DFT results

Task: estimate the LC-ωPBE result for marcasite-type RuSb2 [Pnnm] (on the r2SCAN structure).
Answer: calculated smallest valence-to-conduction band separation at the same k-point 5.00 eV
In the lab, it shows a smallest direct gap of 0.79 eV (orthorhombic marcasite-type, single crystal, along c, infrared reflectivity).